1. 3R-tungsten(IV) selenide, pressurized to 3 GPa: PBE+D3(BJ) average volume per atom 18.9 Å³/atom [lab value: WSe2 (P63/mmc) at ambient pressure: volume 20.15 Å³/atom (diffraction)]
2. Pt5NiGe2Si2 in Cm: LDA average volume per atom 14.6 Å³/atom
3. 3R-molybdenum(IV) selenide, -3% equibiaxial strain in (0001): PBE+D3(BJ) average volume per atom 18.9 Å³/atom
4. villiaumite (sodium fluoride), pressurized to 9 GPa: LDA average volume per atom 10.3 Å³/atom [lab value: NaF (Fm-3m) at ambient pressure: volume 12.49 Å³/atom (341 K, diffraction)]